IrMn3 (P63/mmc), at 2 GPa; PBEsol; elastic constant C33: 659.4 GPa; elastic constant C44: 188.8 GPa; Poisson's ratio (Voigt–Reuss–Hill average): 0.266; aggregate compressional wave velocity VP: 6.676 km/s; aggregate shear-wave velocity VS: 3.768 km/s; Debye temperature ΘD from the average sound velocity: 557.6 K
B4Zr3 (Immm); PET-OMat-S (machine-learned potential); bulk modulus K: 184 GPa
chromium mononitride (CrN) (I4/mmm), -2% biaxial strain in the (110) plane; HSE06; net magnetization: 0.00 Bohr magnetons per atom
Cl3CuSn (Pm); LDA; E_form: -0.90 eV atom⁻¹
C22H12N2O2S (P-1), at 2 GPa; rVV10; cell parameter a: 6.760 Å; cell length b: 10.24 Å; c: 10.40 Å; density: 1.747 g/cc; ⟨dNN⟩: 1.205 Å; minimum first-shell distance around O: 1.457 Å [measured: C22H12N2O2S (P-1): a = 7.175, b = 10.612, c = 10.682 Å (173.1 K, X-ray diffraction, on the paper's own axes)]
Al3As8B3Ga2 (P-6m2); v2-sregTM; reflectance (589 nm): 30.08 %; RI at 589 nm: 2.443; k (589 nm): 1.457; RI at 193 nm: 1.334; k (193 nm): 2.214
HgNa4P2 (R-3m), +1.5% uniaxial strain along [0001]; GW (G₀W₀@PBE); calculated energy band gap: 1.80 eV
H6NiPb (R-3m); PBEsol (remark: doubtful); orientationally averaged effective hole mass (harmonic average): 0.306 m0